DFT results

r²SCAN+rVV10 gives Pt₃Al (No. 221) (+1.6% biaxial strain in the (001) plane) a calculated band gap of 0.00 eV.
LDA gives TiTaAl6 (Cmmm) a longest distance from Ta to its first shell of neighbours of 2.847 Å.
PET-MAD-S 1.6 (machine-learned potential) predicts that Nb₂Mo₃ (No. 139) has an elastic constant C44 of 50.29 GPa, a Poisson's ratio (Hill average) of 0.312, a longitudinal speed of sound in a polycrystal of 5.012 km/s, a transverse speed of sound in a polycrystal of 2.619 km/s and an elastic Debye temperature of 341.7 K. Experiment gives Nb0.4Mo0.6 (alloy, bcc, Im-3m) a Debye temperature of 429.4 K (calorimetric).
PET-OMat-S (machine-learned potential) gives ZnPtF6 (R-3) a volume of 13.2 Å³/atom. In the lab, ZnPtF6 (R-3) shows a volume of 12.37 Å³/atom (diffraction).